Computed values

formula & space group & system & theory & remark & result & measured \\
\hline
HfTeHI & R3m & - & rVV10 & - & hole effective mass mh* harmonically averaged over directions 0.627 m₀ & - \\
Hf₂In₂C & R3̄m & +1.5% (0001) biaxial strain & HSE12s & - & DOS within ~0.2 eV of EF 0.296 states/eV per atom & - \\
SiGe3 & P3m1 & -1.5% biaxial strain in the (0001) plane & r2SCAN & - & a 3.898 Å; unit-cell edge length c 13.06 Å; density ρ 4.754 g cm⁻³; ⟨dNN⟩ 2.400 Å; minimum first-shell distance around Si 2.374 Å; maximum distance from Si to its first-shell neighbors 2.418 Å & - \\
CaCo₂Sn₂ & I4/mmm & - & PBEsol & - & ΔEf -0.2 eV/atom & - \\
ZrGe (zirconium monogermanide) & Pnma & at 2 GPa & PBEsol & - & atomic volume 18 Å^3/atom & - \\
ScTi2FeO6 & R3 & - & r2SCAN & - & magnetic moment per atom 0.3 μB per atom & - \\
C₁₃H₁₀P₄O₅ & C2 & - & HSE06+D3(BJ) & - & theoretical lowest direct band-gap energy E_dir 3.064 eV & - \\
MnCoPd₂Cu₈ & I4mm & - & PBEsol & - & theoretical energy band gap 0.0 eV & - \\
In₂SnBr₂I₄ & C2/m & - & HSE06 & - & density ρ 4.539 g cm⁻³; ⟨dNN⟩ 2.851 Å; a 13.24 Å; length of lattice vector b 8.185 Å; unit-cell edge length c 8.853 Å; β (conventional cell) 129.2 deg & - \\
monoclinic Ba₂BiTaO₆ & - & +1% uniaxial strain parallel to [100] & HSE06 & - & theoretical energy band gap 3.5 eV & Ba2BiTaO6 (R-3): band gap = 3.2 eV (film, 40 nm, optical absorption) \\
TiSnS₂Se₂ & P3̄m1 & constrained to the TiPtS₂Se₂ lattice & vdW-DF-cx & - & DOS within ~0.4 eV of EF 0.259 states/eV per atom & - \\
ZrPt2Se6 & C2/m & - & r2SCAN+D3(BJ) & - & atomic volume 23 Å^3/atom & - \\
Sr₂AgO₂Br & R3̄m & - & r2SCAN & - & atomic volume 23 Å^3/atom & - \\
CuAlTe₂ (copper aluminum telluride) & P4₂/m & - & SCAN & - & hole effective mass mh* harmonically averaged over directions 0.766 m₀ & - \\
NaScSSe & R3m & - & RPA@r2SCAN & doubtful: it includes the strain energy of another functional's geometry & ΔEf -2.0 eV/atom & - \\
Ta₅Nb₅Mn₂ & Pmm2 & Pmm2 ordered phase, 34% dissimilar pairs & PBEsol & - & ΔEf 0.0 eV/atom & - \\
In3AlN2As2 & Pm & on the lattice of Ga3AlN2As2 & r2SCAN & - & DOS within ~0.2 eV of EF 0.134 states/eV per atom & - \\
TaHf₂Cr₄Mo & Pmmm & - & LAK & doubtful: it includes the strain energy of another functional's geometry & ΔEf 0.7 eV/atom & - \\
Cd₆OTe₅ & P3m1 & - & MACE-MPA-0 (machine-learned potential) & - & atomic volume 34 Å^3/atom & - \\
Ti₂TaRu & Ama2 & - & HSE06 & doubtful: it includes the strain energy of another functional's geometry & ΔEf -0.3 eV/atom & - \\
Cu₂HgSiSe₄ & I4̄2m & - & vdW-DF2 & - & atomic volume 26 Å^3/atom & - \\
SOCl2 & P21/c & - & rev-vdW-DF2 & - & theoretical lowest direct band-gap energy E_dir 3.419 eV & - \\
CaCePd₂As₂ & Pnnm & - & MACE-MPA-0 (machine-learned potential) & - & E − E(P3̄m1 ordering) 13.89 meV per atom & - \\
Sn2BiAsSe2S3 & Cm & - & SG4 & - & ΔEf -0.3 eV/atom & - \\
Fe6Si & R-3m & - & OFR2 & - & DOS within ~0.2 eV of EF 0.800 states/eV per atom; spin polarisation near the Fermi level 6.78 %; largest local spin magnetic moment μ_spin 2.300 Bohr magnetons & - \\
Hg₃Zn₅S₆Se₂ & P3m1 & -0.8% (0001) biaxial strain & r2SCAN & - & strain energy 1.043 meV per atom; avg. in-plane stress (+ = tension) -0.891 GPa & - \\
ZrTaRu₂ & P4/mmm & +2.4% uniaxial strain parallel to [100] & LDA & - & atomic volume 16 Å^3/atom & - \\
D022 VPt3 & I4/mmm & +2.4% biaxial strain in the (001) plane & SevenNet-0 (machine-learned potential) & - & atomic volume 15 Å^3/atom & unstrained VPt3 (I4/mmm): volume = 14.36 Å³/atom (diffraction) \\
CO2 & Pa-3 & at 6 GPa & HSE06+D3 & - & atomic volume 11 Å^3/atom & CO2 (Pa-3) at ambient pressure: volume = 14.82 Å³/atom (150 K, diffraction) \\
Zn2SiO4 & I-42d & -3% uniaxial strain along [001] & PET-MAD-S 1.6 (machine-learned potential) & - & strain energy 2.687 meV per atom; σ (uniaxial, tension positive) -2.490 GPa & - \\
NaIn₃ & Pm3̄m & - & PBEsol & - & density ρ 6.176 g cm⁻³; ⟨dNN⟩ 3.269 Å; a 4.623 Å; ⟨d⟩ from the Na site to its 12 NNs 3.269 Å & - \\
BaCdZn₂ & R3m & - & PET-MAD-S 1.6 (machine-learned potential) & - & min. optical phonon freq. at Γ (imag. as negative) 55.03 cm⁻¹ & - \\